Simulation summary

Within r²SCAN+rVV10, hexagonal Pd₂Si in P6̄2m is found to have a compressional wave velocity vp of 5.37 km/s, a transverse sound velocity vt of 2.44 km/s and a Debye characteristic temperature of 331 K. In the lab, it shows a Debye temperature of 337 K (calorimetric, low-temperature specific heat).
half-Heusler CoSbTi in F4̄3m was studied in rVV10, where its compressional wave velocity vp equals 5.66 km/s, its transverse sound velocity vt equals 3.14 km/s and its Debye characteristic temperature equals 402 K. As measured, CoSbTi (F-43m) has a longitudinal speed of sound of 5.691 km/s (half-Heusler, ceramic), a transverse speed of sound of 3.23 km/s (half-Heusler, ceramic) and a Debye temperature of 417 K (half-Heusler, from elastic constants, sound velocity measurement).
cubic Fe₃O₄ was studied in RPBE, where its compressional wave velocity vp equals 6.65 km/s, its transverse sound velocity vt equals 3.16 km/s and its Debye characteristic temperature equals 477 K. When it is measured, the longitudinal speed of sound is 7.38 km/s (magnetite), the transverse speed of sound is 3407 m/s, or 3.407 km/s (magnetite, inverse spinel, single crystal, isotropic average from single-crystal constants, GHz ultrasonic interferometry) and the Debye temperature is 334 K (300 to 800 K, effective value for Fe on tetrahedral A site only, from recoil-free fraction, Mössbauer line areas).
NaI in Fm-3m was studied in rVV10, where its compressional wave velocity vp equals 2.91 km/s, its transverse sound velocity vt equals 1.62 km/s and its Debye characteristic temperature equals 165 K. In the lab, it shows a longitudinal speed of sound of 2.72 km/s (298 K), a transverse speed of sound of 1.518 km/s (NaCl structure, polycrystal, derived from elastic constants and density, VRH average) and a Debye temperature of 164 K (rocksalt, calorimetric, low-temperature limit).
Within RPBE, CGeTi₂ MAX phase is found to have a compressional wave velocity vp of 7.18 km/s, a transverse sound velocity vt of 4.31 km/s and a Debye characteristic temperature of 593 K. As measured, it has a Debye temperature of 728 K (211 MAX phase, from elastic constants).
Within rev-vdW-DF2, hexagonal Al₃CeNi₂ in P6/mmm is found to have a compressional wave velocity vp of 6.04 km/s, a transverse sound velocity vt of 3.52 km/s and a Debye characteristic temperature of 460 K.
Within revPBE+D3, AuBe5-type Ni₅Zr in F4̄3m is found to have a compressional wave velocity vp of 6.12 km/s, a transverse sound velocity vt of 3.41 km/s and a Debye characteristic temperature of 493 K. In the lab, Ni5Zr (F-43m) shows a Debye temperature of 485 K (AuBe5 type).
hcp Re in P6₃/mmc was studied in rVV10, where its compressional wave velocity vp equals 5.36 km/s, its transverse sound velocity vt equals 2.91 km/s and its Debye characteristic temperature equals 388 K. Experimentally, Re (P63/mmc) has a longitudinal speed of sound of 5360 m/s (hcp, 293 K), a transverse speed of sound of 2930 m/s, or 2.93 km/s (hcp) and a Debye temperature of 416 K (low-temperature value).
Within DFT-LDA, rhombohedral Ca₃LiO₆Os in R3̄c is found to have a compressional wave velocity vp of 6.22 km/s, a transverse sound velocity vt of 3.47 km/s and a Debye characteristic temperature of 511 K.
Within optB86b-vdW, HfRh in Pm-3m is found to have a compressional wave velocity vp of 4.04 km/s, a transverse sound velocity vt of 1.32 km/s and a Debye characteristic temperature of 161 K. Experimentally, HfRh (phase not stated) has a Debye temperature of 270 K (calorimetric, annealed 3 h at 1600 C).
Within DFT (PBEsol), cubic LaOs₄Sb₁₂ in Im3̄ is found to have a compressional wave velocity vp of 4.41 km/s, a transverse sound velocity vt of 2.44 km/s and a Debye characteristic temperature of 279 K. Measurements on it find a Debye temperature of 270 K (single crystal, calorimetric, relaxation calorimetry).
trirutile-type NiO₆Ta₂ was studied in DFT (r2SCAN), where its compressional wave velocity vp equals 6.31 km/s, its transverse sound velocity vt equals 3.35 km/s and its Debye characteristic temperature equals 487 K.
cubic EuO in Fm3̄m was studied in r²SCAN+D4, where its compressional wave velocity vp equals 4.73 km/s, its transverse sound velocity vt equals 2.76 km/s and its Debye characteristic temperature equals 361 K. As measured, EuO (Fm-3m) has a Debye temperature of 350 K (single crystal, from elastic constants, from ultrasonic elastic constants at 78 K).
hcp Cd was studied in MS2, where its compressional wave velocity vp equals 3.30 km/s, its transverse sound velocity vt equals 1.79 km/s and its Debye characteristic temperature equals 208 K. In experiments on Cd (P63/mmc), the longitudinal speed of sound is 2.78 km/s (bulk (plate) velocity), the transverse speed of sound is 1500 m/s, or 1.5 km/s (from measured elastic properties) and the Debye temperature is 210 K (calorimetric, low-temperature limit).
Within revPBE, cubic GeMg₂ is found to have a compressional wave velocity vp of 5.86 km/s, a transverse sound velocity vt of 3.71 km/s and a Debye characteristic temperature of 430 K. Experimentally, it has a Debye temperature of 488 K (calorimetric, specific heat).
Within BEEF-vdW, Ni3Sn-type InSc₃ is found to have a compressional wave velocity vp of 5.07 km/s, a transverse sound velocity vt of 2.98 km/s and a Debye characteristic temperature of 344 K. Measurements on it find a Debye temperature of 343 K (from elastic constants, sound velocity).
AlCTi₂ MAX phase was studied in r²SCAN+D3, where its compressional wave velocity vp equals 8.88 km/s, its transverse sound velocity vt equals 5.59 km/s and its Debye characteristic temperature equals 766 K. Experiment gives it a longitudinal speed of sound of 8500 m/s (211 MAX phase), a transverse speed of sound of 5400 m/s (211 MAX phase) and a Debye temperature of 732 K (211 MAX phase, from elastic constants).
Within DFT (PBEsol), orthorhombic LuNiSi₃ in Cmmm is found to have a compressional wave velocity vp of 6.11 km/s, a transverse sound velocity vt of 3.64 km/s and a Debye characteristic temperature of 481 K.
Mn5Si3-type Zr5Si3 in P63/mcm was studied in PBE+D3, where its compressional wave velocity vp equals 6.55 km/s, its transverse sound velocity vt equals 3.88 km/s and its Debye characteristic temperature equals 482 K. In experiments on it, the Debye temperature is 434 K (calorimetric, low-temperature specific heat).
tetragonal Au₂Ge₂La in I4/mmm was studied in RPBE, where its compressional wave velocity vp equals 3.41 km/s, its transverse sound velocity vt equals 1.70 km/s and its Debye characteristic temperature equals 201 K.
berthierite (FeS₄Sb₂) was studied in vdW-DF3-opt2, where its compressional wave velocity vp equals 4.37 km/s, its transverse sound velocity vt equals 2.45 km/s and its Debye characteristic temperature equals 298 K. In the lab, FeS4Sb2 (Pnma) shows a Debye temperature of 247 K (orthorhombic berthierite, ceramic, calorimetric, heat capacity below 6 K).
Within AM05, full-Heusler Ni₂SnZr is found to have a compressional wave velocity vp of 5.14 km/s, a transverse sound velocity vt of 2.45 km/s and a Debye characteristic temperature of 328 K. In experiments on it, the Debye temperature is 318 K (calorimetric, low-temperature specific heat).
Within rVV10, L12 ZrRh3 in Pm-3m is found to have a compressional wave velocity vp of 5.77 km/s, a transverse sound velocity vt of 3.21 km/s and a Debye characteristic temperature of 420 K. Experimentally, ZrRh3 (Pm-3m) has a Debye temperature of 436 K (calorimetric).
Within r²SCAN+rVV10, CeCo3B2 in P6/mmm is found to have a compressional wave velocity vp of 6.66 km/s, a transverse sound velocity vt of 3.87 km/s and a Debye characteristic temperature of 576 K. In experiments on CeCo3B2 (P6/mmm), the Debye temperature is 505 K (calorimetric, T^3 term of low-temperature specific heat).